Computed values

formula & symmetry & system & lab value & functional & remark & result \\
\hline
Bi2 C1 N2 O2 & P$\bar{3}$m1, No. 164 & - & - & G0W0+BSE & - & reflectance R at λ = 589 nm 23.11 %; refractive index n (λ = 589 nm) 2.852 \\
O6 Sb1 Sr2 Ta1 & C2/m, No. 12 & under 6 GPa pressure & - & HSE06@PBE & - & calculated VBM–CBM gap 2.3 eV \\
Fe2 Ni1 & P$\bar{3}$m1, No. 164 & biaxially strained by -3% in the (11$\bar{2}$0) plane & - & PBEsol & - & magnetization M 1.7 μ_B/atom \\
Cl1 I5 Na1 Nb1 & P1, No. 1 & - & - & PBEsol & - & calculated VBM–CBM gap 0.6 eV \\
Re1 S6 Se2 Ta3 & Imm2, No. 44 & - & - & rVV10 & - & a-axis length 3.341 angstrom; unit-cell edge length b 25.07 angstrom; unit-cell parameter c 5.780 angstrom; crystal density 7.404 g/cm3; avg. NN distance r$_{NN}$ 2.489 angstrom \\
Fe1 Ir3 Ta4 & I4/mmm, No. 139 & fixed Hf$_4$FeIr$_3$ cell & - & HSE06 & - & calculated VBM–CBM gap 0.0 eV \\
C1 Mo3 N1 Ru1 & Imm2, No. 44 & uniaxial strain ε = +1% along [100] & - & r²SCAN & doubtful: the average over energy may be far from the value at the Fermi level itself, and can even change the other way & electronic DOS in a window of about ±0.2 eV centered on the Fermi energy 0.652 states/eV per atom \\
Pb2 Se3 Sr1 & Immm, No. 71 & - & - & r²SCAN & - & hole conductivity effective mass (directional harmonic mean) 0.271 m_e \\
Cd1 Cu1 F5 & C2/m, No. 12 & - & - & HSE06 & doubtful: the run may have ended in a false, metastable or unconverged electronic or spin state & magnetization M 0.1 μ_B/atom \\
TiSe & P63/mmc & - & - & PBEsol & - & electronic DOS in a window of about ±0.2 eV centered on the Fermi energy 0.566 states/eV per atom \\
Nb1 U2 & P6/mmm, No. 191 & - & - & LAK & - & electronic DOS in a window of about ±0.2 eV centered on the Fermi energy 1.584 states/eV per atom; mean Fermi velocity ⟨v$_F$⟩ 2.156 10⁵ m/s \\
Ag1 Ga5 In1 & P4/mmm, No. 123 & biaxially strained by -2.4% in the (110) plane & - & r²SCAN & - & strain along the (110) plane normal 4.213 % \\
C15 ZrFe2 & Fd-3m & - & net moment = 1.05 μB/atom (at 4.2 K) & r2SCAN+SOC & - & magnetization M 1.1 μ_B/atom \\
Hf3 Te1 & I$\bar{4}$, No. 82 & - & - & HSE06 & - & calculated VBM–CBM gap 0.0 eV \\
Ca2CuInO3S & P4/nmm & - & - & HSE06 & - & calculated smallest direct gap 1.974 eV; median optical transition energy E$_{med}$ 7.996 eV \\
Ni5Co2Sn & I4/mmm & at 5 GPa & - & HSE06 & - & magnetization M 0.9 μ_B/atom \\
Na3 P1 Te4 & Pmn2$_1$, No. 31 & - & - & MS0 & - & conduction-band effective mass 0.96 m_e \\
FeB$_2$ (iron diboride) & Pmmn, No. 59 & - & FeB2 (P6/mmm): volume = 8.12 Å³/atom (diffraction) & SG4 & - & cell volume per atom 7 Å³ per atom \\
Al3 Pt2 & P6$_3$/mmc, No. 194 & under 3 GPa pressure & - & PET-OMat-S (machine-learned potential) & - & cell volume per atom 17 Å³ per atom \\
Fe$_3$Al (triiron aluminide) & Fm$\bar{3}$m, No. 225 & uniaxial strain ε = +0.75% along [110] & unstrained Fe3Al (Fm-3m): saturation moment per atom = 1.3 μB & PBEsol & - & magnetization M 1.5 μ_B/atom \\
Mg4 S1 Se2 Te1 & Fmm2, No. 42 & - & - & BLYP & - & strong-absorption edge at α = 10 × 10⁴ cm⁻¹ 3.630 eV; reflectance R at λ = 589 nm 17.54 %; refractive index n (λ = 589 nm) 2.441; absorption index k at 589 nm 0.000; refractive index n (λ = 193 nm) 1.989; absorption index k at 193 nm 1.743 \\
Mg3 O8 P2 & Cmce, No. 64 & - & Mg3 O8 P2 (chopinite (Mg-sarcopside), Mg3 O8 P2-II, P21/c): bulk modulus = 81.6 GPa (powder, 300 K, synchrotron energy-dispersive XRD) & PET-OMat-S (machine-learned potential) & - & compression modulus 124 GPa \\
Ge4SSeTe2 & Cmmm & - & - & revTPSS & - & cell volume per atom 24 Å³ per atom \\
CrF$_5$ (chromium pentafluoride) & C2/m, No. 12 & - & - & rev-vdW-DF2 & - & ⟨d$_{NN}$⟩ (Cr site, 6-fold coordination) 1.800 angstrom \\
Au1 Cs2 Cu1 I6 & I4/mmm, No. 139 & - & - & HSE06 & doubtful: two programs disagree under PBEsol & calculated VBM–CBM gap 1.6 eV \\
InN (indium nitride) & P6$_3$/mmc, No. 194 & - & InN (P63mc): volume = 15.39 Å³/atom (diffraction) & r²SCAN & - & cell volume per atom 13 Å³ per atom \\
Ni3 Sn1 & I4/mmm, No. 139 & - & Ni3 Sn1 (P63/mmc): formation enthalpy = -97.3 kJ/mol (298 K) & HSE06 & - & ΔH$_f$ -0.2 eV atom⁻¹ \\
Ca4FeNi2C5 & C2/m & - & - & HSE06 & not the ground state & magnetization M 0.2 μ_B/atom \\
stannite Cu2ZnGeS4 & I-42m & - & - & r²SCAN & - & median optical transition energy E$_{med}$ 5.112 eV \\
TiSiO$_4$ (titanium orthosilicate) & Cmmm, No. 65 & - & - & CHGNet 0.3.0 (machine-learned potential) & - & cell volume per atom 9 Å³ per atom \\
As1 Ge1 Rh2 & Pmc2$_1$, No. 26 & - & - & MACE-MPA-0 (machine-learned potential) & - & polycrystalline shear modulus in the Voigt-Reuss-Hill approximation 65.78 GPa; Young's modulus (Voigt–Reuss–Hill average) 172.8 GPa; Voigt-Reuss-Hill Poisson ratio ν$_{VRH}$ 0.314; longitudinal acoustic velocity (polycrystalline average) 5.104 km s⁻¹; polycrystalline transverse sound velocity 2.659 km s⁻¹; θ$_D$ from the mean sound velocity 353.2 K \\
Cd2 Cu1 Sc1 Te4 & I$\bar{4}$2m, No. 121 & - & - & HSE06 & - & compression modulus 42 GPa \\